DFT results

## cubic boron arsenide
PBE+D3 results
calculated Eg^dir: 3.268 eV
lab value: smallest direct gap = 4.12 eV (zinc blende, 300 K, spectroscopic ellipsometry)

## SeSn2Te, isolated sheet, +3% equibiaxial in-plane strain
r2SCAN results
conduction band minimum below the vacuum level: 3.54 eV

## B1 aluminum nitride
LDA results
average ε∞: 5.100
n∞ (orientational average): 2.258
birefringence n∥ − n⊥ relative to the optic axis: 0.000
lab value: AlN (P63mc): electronic permittivity = 4.6, refractive index = 2.15 (at 413.3 nm)

## AuBiIP (R3m)
PET-OMat-S (machine-learned potential) results
remark: doubtful: it relaxed to a cell whose proportions differ from the given one's by over 8%; without LO-TO splitting
highest Γ-point phonon frequency: 212 cm-1

## CoGe2 (Cmce), +0.5% uniaxial strain along [010]
PBEsol results
lattice constant a: 10.75 Å
cell length b: 5.625 Å
length of lattice vector c: 5.594 Å
calculated density: 8.021 g/cm^3
mean nearest-neighbour (NN) spacing: 2.445 Å
shortest Co–neighbor distance in the first coordination shell: 2.439 Å
lab value: unstrained CoGe2 (face-centered orthorhombic): density = 7.5 g/cm³

## scandium indium aluminum nitride Sc2InAl2N5 (R-3m)
PBE results
elastic stiffness coefficient c13: 85.37 GPa
elastic stiffness coefficient c33: 438.0 GPa
elastic stiffness coefficient c44: 111.1 GPa
polycrystalline Poisson's ratio ν (Hill average): 0.243
vL (polycrystal): 8.513 km/s
polycrystalline transverse sound velocity: 4.959 km/s

## tantalum niobium vanadium oxide Ta2NbVO10 (Pmm2)
PBE results
effective mass of electrons: 0.81 m_0

## Cu-In-Al compound CuInAl (F-43m)
AM05 results
density of states within about 0.2 eV of the Fermi energy: 0.324 states/eV per atom
average band velocity magnitude at EF: 11.72 10⁵ m/s

## Sb8Se3Te (P3m1)
PBE+D3(BJ) results
remark: doubtful
density of states within about 0.4 eV of the Fermi energy: 0.445 states/eV per atom

## AlB3N4 (P-6m2), under an applied pressure of 4 GPa
PBE0 results
calculated bandgap energy: 5.57 eV

## HfO2 (hafnia) (P4_2/nmc)
PBEsol results
lowest zone-center optical phonon frequency (negative if imaginary): 104.4 cm-1

## K2Te3 (Pnma), +1.2% shear strain between [010] and [001]
PBEsol results
effective mass of electrons: 0.21 m_0

## CaHgSTe (P4/mmm), under an applied pressure of 1.5 GPa
SevenNet-0 (machine-learned potential) results
atomic volume: 27.1 Å³ per atom

## AgNO3 (silver(I) nitrate) (R3m)
PBE results
lowest zone-center optical phonon frequency (negative if imaginary): -160.4 cm-1
average ε∞: 3.304
n∞ (orientational average): 1.818
birefringence n∥ − n⊥ relative to the optic axis: -0.349
lab value: AgNO3 (Pbca): refractive index = 1.729 (at 589 nm)

## lithium copper indium sulfide LiCuInS3 (Imm2)
LDA results
atomic volume: 17.8 Å³ per atom

## MoS3SeW (P3m1), ε_biax = -1% in the (0001) plane
SevenNet-l3i5+D3(BJ) (machine-learned potential) results
energy relative to the unstrained structure: 2.873 meV/atom
mean in-plane stress (negative in compression): -2.602 GPa